According to HSE, ordered Mg0.25Hg0.25Cd0.5S (I-42m, no. 121) has a calculated bandgap of 2.17 eV.
At the HSE level, α-V2Zn3O8 shows a calculated bandgap of 4.33 eV. Measurements on V2Zn3O8 (Cmce) find a band gap of 2.96 eV (powder, UV-vis absorption edge with integrating sphere).
At the HSE level, ordered Mg0.5Cd0.25Zn0.25S (Pmn21, no. 31) shows a calculated bandgap of 3.60 eV.
According to HSE, ReNa5O6 (C2/m, no. 12) has a calculated bandgap of 3.74 eV.